Calculated properties

formula & space group & system & functional & remark & enthalpy of formation [eV per atom] & measured \\
\hline
Sc₆P₂As₃Sb & C2/m, #12 & - & HSE & - & -1.53 & - \\
WMo₂SnS₈ & Pm, #6 & 2D slab, 1 layer & r2SCAN+D3(BJ) & - & -0.65 & - \\
NiPd7B4 & Cm & - & MACE-MPA-0 (machine-learned potential) & - & -0.23 & - \\
CuSnBiSe₃ & P2₁/m, #11 & - & r²SCAN & - & -0.31 & - \\
AuCu & I41/amd & - & HSE & doubtful: it includes the strain energy of another functional's geometry & -0.07 & AuCu (phase not stated): formation enthalpy -4.46 kcal/mol (298.15 K) \\
Pt₂Co₅Al₇ & P2/m, #10 & - & BEEF-vdW & - & -0.68 & - \\
Pb₂HfRuO₆ & I4/m, #87 & - & GGA-PBEsol & - & -1.79 & - \\
CrSi2-type NbGe₂ & - & - & PET-MAD-S 1.6 (machine-learned potential) & - & -0.33 & formation enthalpy -0.301 eV/atom (hexagonal, 298 K, derived from disproportionation temperature and thermodynamic data) \\
ScTiNi & P-62m & - & MS-B86bl & doubtful: it includes the strain energy of another functional's geometry & -0.31 & - \\
Zr2TaNbNi4Ge8 & I4mm & - & PET-OMat-S (machine-learned potential) & - & -0.45 & - \\
zinc-blende InP & F4̄3m, #216 & - & HSE & - & -0.34 & formation enthalpy -75 kJ/mol (298 K, thermochemical tables) \\
Pt₂AgGa₂ & P4/mbm, #127 & - & PET-MAD-S 1.6 (machine-learned potential) & - & -0.50 & - \\
Lu₆Al₂N & Fm3̄m, #225 & - & HSE & - & -0.59 & - \\
PtNi₂Cu₃ & P6̄m2, #187 & - & GGA-PBEsol & - & 0.03 & - \\
Ti2W2AlC3 & P-6m2 & - & r2SCAN+SOC & doubtful: it includes the strain energy of another functional's geometry & -0.43 & - \\
La6Ag3Au & Amm2 & - & r²SCAN & - & -0.32 & - \\
Pt₄S₃Se₃Te₂ & Cm, #8 & 2D slab, 1 layer & r2SCAN+D3(BJ) & - & -0.36 & - \\
IrNi2Sb6 & P-31m & - & HSE & doubtful: it includes the strain energy of another functional's geometry & -0.31 & - \\
Al₇P₄Sb₃ & R3, #146 & - & PET-MAD-S 1.6 (machine-learned potential) & - & -0.48 & - \\
VMoSi & P-62m & - & BEEF-vdW & doubtful: it includes the strain energy of another functional's geometry & -0.41 & - \\
ordered Sn₀.₅Ge₂.₅C & Pmm2, #25 & - & HSE & doubtful: it includes the strain energy of another functional's geometry & 0.60 & - \\
HfSnS2Te2 & P2/m & sheet, 1 layer & LDA & doubtful: it includes the strain energy of another functional's geometry & -0.63 & - \\
NaSnF₂Br & P2₁/m, #11 & - & HSE & - & -2.10 & - \\
Rb₂KNb₃O₉ & P3m1, #156 & - & AM05 & - & -2.57 & - \\